According to DFT-PBE, Pb2NCl (R-3m) (at a pressure of 2 GPa) has a density of states within about 0.2 eV of the Fermi level of 0.119 states/eV per atom.

According to PBE0@PBE, AlB3N4 (C2/m) (+0.5% isotropic strain within the (001) plane) has a calculated smallest direct gap of 4.835 eV.

According to DFT-PBEsol, GaInO3 (R3c) (remark: without LO-TO splitting) has a top optical phonon of 632 cm-1.

According to rSCAN, ordered GaAs0.5Sb0.5 (P3m1) (+2% isotropic strain within the (0001) plane) (remark: doubtful: it includes the strain energy of another functional's geometry) has an energy relative to the unstrained cell of 20.76 meV/atom.

At the PET-MAD-S 1.6 (machine-learned potential) level, YAl2Ge2 (P-3m1) shows an energy of formation of -0.50 eV/atom.

According to MACE-MPA-0 (machine-learned potential), Ga2SeS (P-3m1) (remark: doubtful: it includes the strain energy of another functional's geometry) has an energy of formation of -0.61 eV/atom.

According to HSE06@PBE, In4GaAlP6 (Cm) has a calculated smallest direct gap of 1.788 eV.

At the MACE-MPA-0+D3(BJ) (machine-learned potential) level, CaZrO2I2 (P4mm) (at a pressure of 1 GPa) shows a volume of 21.3 Å³/atom.

At the r2SCANh level, α-vanadium pentoxide (Pmmn) shows a calculated band gap of 2.84 eV. Measurements on V2O5 (Pmmn) find an optical gap of 2.3 eV (orthorhombic layered (Pmmn), single crystal, 300 K, transmission EELS).

According to SCAN, TaVSe5 (I4mm) (remark: doubtful) has a largest spin moment on one atom of 1.303 μB.

According to RPBE, HfWO5 (Pmn21) (uniaxial ε_[100] = -1.5%, ε⊥ = 0) has a mean electron mass of 0.81 m_e.

At the DFT-PBEsol level, lead hafnate (P4mm) (-0.8% [001] uniaxial strain) shows a lattice constant a of 4.104 Å, a lattice constant c of 4.146 Å, a density of 10.31 g/cm³, a mean distance to the nearest neighbour of 2.133 Å, a shortest distance from O to its first shell of neighbours of 1.977 Å and a longest distance from O to its first shell of neighbours of 2.168 Å.

According to DFT (r2SCAN), L12 MnZn3 (Pm-3m) (remark: not the ground state) has a density of states within about 0.2 eV of the Fermi level of 0.477 states/eV per atom, a mean Fermi velocity of 6.558 10⁵ m/s, a spin polarisation near the Fermi level of -43.90 % and a largest spin moment on one atom of 3.582 μB. Experimentally, MnZn3 (α) has an ordered moment of 2.5 μB (for Mn, neutron diffraction).

At the DFT-PBEsol level, ThCr2Si2-type BaCu2S2 shows a lowest optical phonon at the zone centre (negative if imaginary) of 76.79 cm⁻¹.

At the DFT-PBEsol level, V3Mn3Sn2 (Pm) (at 2.5 GPa) shows a volume of 13.8 Å³/atom.

According to DFT-PBE, ZrTiNb2N4 (C2/m) (+1% uniaxial strain along [100]) has a volume of 10.9 Å³/atom.

At the DFT (r2SCAN) level, ordered Mg0.5Zn0.5Se (Cm) shows a calculated band gap of 2.61 eV.

At the SevenNet-l3i5 (machine-learned potential) level, InGaAl2O6 (R3) (R3 order with 88% unlike pairs) shows an energy of formation of -2.30 eV/atom.

According to PBE0@PBE, Hf3Si3N8 (Pm) has a calculated band gap of 3.96 eV.

According to GFN1-xTB (tight binding), wurtzite Si0.5Ge0.5 (P63mc) has a bulk modulus of 76 GPa.

According to PET-OMat-S (machine-learned potential), Ta3WO8 (Cmmm) has a lowest optical phonon at the zone centre (negative if imaginary) of 102.2 cm⁻¹.

According to DFT (r2SCAN), Ca2TiCrO6 (P4/mmm) has a density of states within about 0.2 eV of the Fermi level of 0.321 states/eV per atom, a spin polarisation near the Fermi level of 100 % and a largest spin moment on one atom of 2.017 μB.

According to DFT-PBE, Mg2TiSiO6 (R3) has a lowest optical phonon at the zone centre (negative if imaginary) of 227.6 cm⁻¹, a mean electronic relative permittivity of 4.053, a long-wavelength refractive index (mean over directions) of 2.013 and a birefringence (extraordinary less ordinary index) of -0.197.

According to DFT-PBEsol, hexagonal pentatantalum trisilicide has a volume of 15.8 Å³/atom. Experiment gives Ta5Si3 (I4/mcm) a volume of 15.76 Å³/atom (diffraction).

At the PET-MAD-S 1.6 (machine-learned potential) level, ordered Sr0.5Ca0.5Pt5 (P6/mmm) shows an energy of formation of -0.59 eV/atom.

At the DFT-PBE level, ordered CoGe0.4Si0.6 (P4/mmm) shows a net moment of 0.31 μB/atom.

According to SevenNet-0 (machine-learned potential), MgCdZn2O4 (Cm) has a lowest optical phonon at the zone centre (negative if imaginary) of 73.84 cm⁻¹.

At the DFT-PBE level, PdCoGeSi (Pm) (remark: doubtful: it includes the strain energy of another functional's geometry) shows an energy of formation of -0.36 eV/atom.

At the DFT-PBEsol level, ordered Ge0.75Si0.25 (P-4m2) (remark: without LO-TO splitting) shows a top optical phonon of 399 cm-1.

According to DFT (r2SCAN), a 2D sheet of CrMoO6 (in-plane εxx = εyy = +1%) has a mean electron mass of 1.11 m_e.

According to revTPSS, AlCoNi (P3m1) (cell parameters taken from FeCoNi) has a net moment of 0.47 μB/atom.

According to DFT-PBE, Hf3Zr2C5 (C2/m) (-1.6% uniaxial strain along [001]) has a density of states within about 0.2 eV of the Fermi level of 0.142 states/eV per atom, an energy relative to the unstrained cell of 4.105 meV/atom and a uniaxial stress, positive in tension of -6.317 GPa.